Zn2HgSnS4 (space group I-42m), biaxially strained by -3% in the (001) plane by DFT-HSE06 (remark: doubtful: two programs disagree under PBEsol) -> effective mass of electrons 0.37 m0
Mn2Ir3Mo (space group C2/m) by DFT-PBEsol (remark: not the ground state) -> net magnetization 0.42 μB/atom
Ca2MgPd4Al3 (space group P-4m2) by DFT-PBEsol -> heat of formation -0.72 eV per atom
Ta3Bi4LiO14 (space group C2/c) by DFT-HSE06 -> calculated band-gap energy 4.45 eV [experiment: band gap = 3.5 eV (UV-visible spectra)]
VMnInF6 (space group P312), uniaxial strain ∥ [11-20]: -1.2% by DFT-r2SCAN (remark: doubtful: the cells may be in different spin or electronic states, so their differences needn't come from the stated change) -> energy difference ΔE with respect to the unstrained lattice -24.70 meV atom⁻¹
SnGe5S2Se4 (space group C2/m) by DFT-HSE06 -> calculated band-gap energy 0.00 eV
Co4PtFe (space group Pmm2) by DFT (LDA) -> mean density of states in a window of roughly ±0.2 eV centred on EF 1.092 states/eV per atom, spin polarisation in the vicinity of the Fermi level -44.25 %, maximum atom-resolved spin moment 2.489 μ_B, orbital magnetic moment μL of the most magnetic species 0.072 μ_B
TiHfSiGe (space group P21/m) by DFT-PBEsol -> mean density of states in a window of roughly ±0.2 eV centred on EF 0.376 states/eV per atom
Be2Mg3Se2Te3 (space group R3m) by DFT-r2SCAN -> heat of formation -0.86 eV per atom
In2Zr2C (space group R-3m) by r2SCAN+SOC -> heat of formation -0.67 eV per atom
Zn4MgS3Se2 (space group I-4m2) by DFT-PBEsol -> effective mass of electrons 0.15 m0
BeMgSi2As4 (space group I-4) by DFT-HSE06 -> effective mass of electrons 0.36 m0
CuRh8 (space group I4/mmm) by HSE12 -> mean atomic volume 13.4 Å³/atom
Sn2FeVMn4N2 (space group I4/mmm), same cell size and shape as Mn4VFeGe2N2 by DFT-r2SCAN -> net magnetization 0.87 μB/atom
CuPt5Co4 (space group P4/mmm), under biaxial strain of +3% in the (001) plane, other dimensions fixed by DFT-r2SCAN -> net magnetization 1.03 μB/atom
SnTi2Pb3O9 (space group Cm), uniaxial strain ∥ [001]: -4.5% by revTPSS -> direction-averaged hole mass mh (harmonic mean) 0.591 m0
C2P2O6S2 (space group C2/c), under 6 GPa by rVV10 -> mean atomic volume 12.7 Å³/atom
TiCaN2 (space group I-42d) by DFT-HSE06 -> calculated direct gap Eg,dir 3.850 eV, direction-averaged hole mass mh (harmonic mean) 1.075 m0
NiPtBa2S6 (space group Fm-3m) by PBEsol+SOC -> calculated band-gap energy 0.00 eV
Al2Au2GeO6 (space group C2/m) by DFT-r2SCAN (remark: doubtful) -> direction-averaged hole mass mh (harmonic mean) 1.724 m0
SnInAu6 (space group Cmmm), shear strain of +2.25% between the [100] and [010] directions by rSCAN -> optical reflectivity at a wavelength of 589 nm 73.95 %, n(589 nm) 1.720, optical constant k at λ = 589 nm 4.360, n(193 nm) 1.185, optical constant k at λ = 193 nm 1.755
LuAl3La2O9 (space group P3m1) by BEEF-vdW -> calculated band-gap energy 2.36 eV
TiV2Mo (space group Immm) by r2SCAN+rVV10 -> mean density of states in a window of roughly ±0.2 eV centred on EF 1.285 states/eV per atom, average band velocity magnitude at EF 3.093 10⁵ m/s
CoPd4Ni2Cu (space group P4mm) by DFT (LDA) (remark: doubtful: the k-mesh, or the interpolation on it, may be too coarse) -> net magnetization 0.54 μB/atom